DFT results

| Crystal | Symmetry | System | measured | Theory | Result |
|---|---|---|---|---|---|
| rock-salt TlCl | - | - | density = 6.37 g/cm³ (NaCl structure); TlCl (Fm-3m): a = 6.3 Å (film) | DFT (PBEsol) | density 6.287 g/cc; mean NN distance 3.164 angstrom; unit-cell edge length a 6.328 angstrom; avg. NN distance at the Tl site (6 neighbors) 3.164 angstrom |
| cubic SrF$_{2}$ | Fm$\bar{3}$m, #225 | (110) in-plane biaxial strain of -1.5% | unstrained SrF2 (Fm-3m): density = 4.24 g/cm³ (293 K) | DFT (PBEsol) | density 4.425 g/cc; mean NN distance 2.469 angstrom; distance from strontium to the closest atom in its first coordination shell 2.469 angstrom; d$_{max}$ from Sr to its first coordination shell 2.498 angstrom; strain perpendicular to the (110) plane 1.316 % |
| tetragonal Sr$_{2}$TeSe | P4/mmm, #123 | - | - | DFT (PBEsol) | density 4.780 g/cc; mean NN distance 3.212 angstrom; mean separation ⟨d⟩ between selenium and its 6 closest neighbors 3.213 angstrom; mean separation ⟨d⟩ between tellurium and its 6 closest neighbors 3.213 angstrom |
| A15 Nb$_{3}$Ga | - | - | a = 5.171 Å (Cr3Si type, annealed) | r2SCAN meta-GGA | density 8.405 g/cc; mean NN distance 2.658 angstrom; unit-cell edge length a 5.164 angstrom; avg. NN distance at the Ga site (12 neighbors) 2.887 angstrom |
| trigonal Pb$_{2}$CdS$_{3}$ | P$\bar{3}$m1, #164 | - | - | DFT (PBEsol) | density 7.310 g/cc; mean NN distance 2.835 angstrom; unit-cell edge length a 4.059 angstrom; unit-cell parameter c 9.916 angstrom; avg. NN distance at the Cd site (6 neighbors) 2.745 angstrom |
| rhombohedral InAlN$_{2}$ | R$\bar{3}$m, #166 | - | - | DFT (PBEsol) | density 6.778 g/cc; mean NN distance 2.139 angstrom; unit-cell edge length a 3.074 angstrom; unit-cell parameter c 15.25 angstrom; avg. NN distance at the In site (6 neighbors) 2.283 angstrom |
| half-Heusler LiZnP | - | uniaxially strained by -0.5% along [001] | - | DFT (PBEsol) | density 3.746 g/cc; mean NN distance 2.459 angstrom; distance from zinc to the closest atom in its first coordination shell 2.459 angstrom; d$_{max}$ from Zn to its first coordination shell 2.459 angstrom; average transverse strain 0.111 % |
| half-Heusler YNiSb | - | uniaxially strained by +1.5% along [001] | - | DFT (PBEsol) | density 7.188 g/cc; mean NN distance 2.724 angstrom; distance from antimony to the closest atom in its first coordination shell 2.724 angstrom; d$_{max}$ from Sb to its first coordination shell 2.724 angstrom; average transverse strain -0.270 % |
| tetragonal Fe$_{2}$ZrSi$_{2}$ | I4/mmm, #139 | - | - | DFT (PBEsol) | density 6.410 g/cc; mean NN distance 2.359 angstrom; unit-cell edge length a 3.807 angstrom; unit-cell parameter c 9.262 angstrom; avg. NN distance at the Fe site (4 neighbors) 2.213 angstrom |
| zinc-blende InP | F-43m | -0.75% uniaxial strain along [001] | unstrained InP (zincblende, F-43m): density = 4810 kg/m³ (298 K) | DFT (PBEsol) | density 4.776 g/cc; mean NN distance 2.544 angstrom; distance from indium to the closest atom in its first coordination shell 2.544 angstrom; d$_{max}$ from In to its first coordination shell 2.544 angstrom; average transverse strain 0.272 % |
| zinc-blende BP | - | (001) in-plane biaxial strain of -1.5% | unstrained BP (cubic, F-43m): density = 2.97 g/cm³ (theoretical density) | DFT (PBEsol) | density 3.075 g/cc; mean NN distance 1.943 angstrom; distance from phosphorus to the closest atom in its first coordination shell 1.943 angstrom; d$_{max}$ from P to its first coordination shell 1.943 angstrom; strain perpendicular to the (001) plane 0.700 % |
| TaRuCN | P3m1 | - | - | DFT (PBEsol) | density 10.24 g/cc; mean NN distance 1.989 angstrom; unit-cell edge length a 3.309 angstrom; unit-cell parameter c 5.267 angstrom; avg. NN distance at the Ru site (4 neighbors) 1.980 angstrom |
| rhombohedral TaV$_{2}$B$_{6}$ | R$\bar{3}$m, #166 | - | - | DFT (PBEsol) | density 7.824 g/cc; mean NN distance 1.931 angstrom; unit-cell edge length a 5.231 angstrom; unit-cell parameter c 9.340 angstrom; mean separation ⟨d⟩ between tantalum and its 12 closest neighbors 2.343 angstrom; mean separation ⟨d⟩ between vanadium and its 12 closest neighbors 2.335 angstrom |
| rhombohedral ZrNbSi$_{2}$ | R$\bar{3}$m, #166 | - | - | DFT (PBEsol) | density 5.631 g/cc; mean NN distance 2.585 angstrom; unit-cell edge length a 3.669 angstrom; unit-cell parameter c 18.24 angstrom; avg. NN distance at the Nb site (6 neighbors) 2.563 angstrom |
| cubic MgCNi$_{3}$ | Pm$\bar{3}$m, #221 | (001) in-plane biaxial strain of -1% | - | DFT (PBEsol) | density 6.661 g/cc; mean NN distance 2.028 angstrom; distance from carbon to the closest atom in its first coordination shell 1.867 angstrom; d$_{max}$ from C to its first coordination shell 1.898 angstrom; strain perpendicular to the (001) plane 0.659 % |
| fcc Re | - | - | Re (P63/mmc): density = 21.02 g/cm³ (at STP) | DFT (PBEsol) | density 21.17 g/cc; mean NN distance 2.744 angstrom; unit-cell edge length a 3.880 angstrom; closest interatomic contact involving rhenium 2.744 angstrom |